NaAlP2O7 (P21/c): theory against experiment

### Volume
| source | value | notes |
|---|---|---|
| DFT-r2SCAN | 10.9 Å³/atom | calculated |
| r2SCAN+rVV10 | 11.49 Å³/atom | calculated |
| lab | 10.93 Å³/atom | diffraction |